Simulation summary

crystal & space group & system & method & remark & result & experiment \\
\hline
Ti Σ7(21-30) with two Re & - & - & DFT-PBE & - & work per unit area to separate the interface into two free surfaces 3.75 J m-2; mean solute segregation energy -1.13 eV per solute; E$_{seg}$ (weakest-bound solute) -1.29 eV & - \\
YCuSe$_2$ & P2/m & - & r2SCAN+rVV10 & - & cell volume per atom 23 Å^3/atom & - \\
ZrIr$_2$Si$_2$ & P4/nmm & - & DFT-r2SCAN & - & heat of formation -1.0 eV atom⁻¹ & - \\
HfCuGe$_2$(001) surface & P4/nmm & - & learned potential, on a structure that it relaxed and DFT didn't & - & H adsorption energy from a machine-learned potential (geometry optimized with that potential, not DFT) -0.18 eV; MLIP adsorption energy of CH$_3$ at the MLIP-relaxed geometry, without DFT relaxation 0.22 eV; MLIP-predicted ΔE_H* − ΔE_CH$_3$* on a structure relaxed with the MLIP only -0.40 eV & - \\
RuVN & P3m1 & (0001) surface & r2SCAN+rVV10 & - & surface energy per unit area 2.3 J m-2 & - \\
RbKBi$_2$O$_6$ & R3 & - & DFT-r2SCAN & - & theoretical density 5.97 g/cm³; energy above the convex hull of competing phases 3 meV atom⁻¹; cohesive energy 3.59 eV atom⁻¹ & - \\
UAu$_2$In(110) surface & Fm-3m & - & RPBE & - & H adsorption energy (RPBE) -0.04 eV; ΔE_CO* (RPBE) -0.78 eV; E$_{ads}$(H) − E$_{ads}$(CO) (RPBE) 0.74 eV & - \\
Pt$_2$HfAl & P6$_3$/mmc & - & DFT-r2SCAN & - & cell volume per atom 17 Å^3/atom & - \\
Bi2CdO6 & P-31m & - & DFT-HSE06 & - & computed band gap 1.4 eV & - \\
LuRh(111) surface & Pm-3m & - & r2SCAN+rVV10 & - & surface energy per unit area 2.1 J m-2 & - \\
PdPtCu & P-3m1 & - & DFT-r2SCAN & - & heat of formation -0.1 eV atom⁻¹ & - \\
ScNi$_3$ & P6$_3$/mmc & - & DFT-r2SCAN & - & cell volume per atom 13 Å^3/atom & - \\
CsLaTiO$_4$ & Pnma & - & DFT-r2SCAN & - & magnetic moment 0.0 μB/atom & - \\
Mo3B2S9 & P-62m & - & r2SCAN+rVV10 & - & cell volume per atom 18 Å^3/atom & - \\
cubic BP & - & - & DFT-HSE06 & - & computed minimum direct band gap 4.34 eV & BP (F-43m): smallest direct gap = 4.25 eV (film, photo- and electroreflectance) \\
10^19 cm⁻³ Ta-doped WS$_2$ from growth at 900 °C and anion share 0.5 & - & - & VASP (PBEsol with hybrid band edges) & an upper limit & log₁₀ of the charge carried by compensating defects in e per cm³ 12 & - \\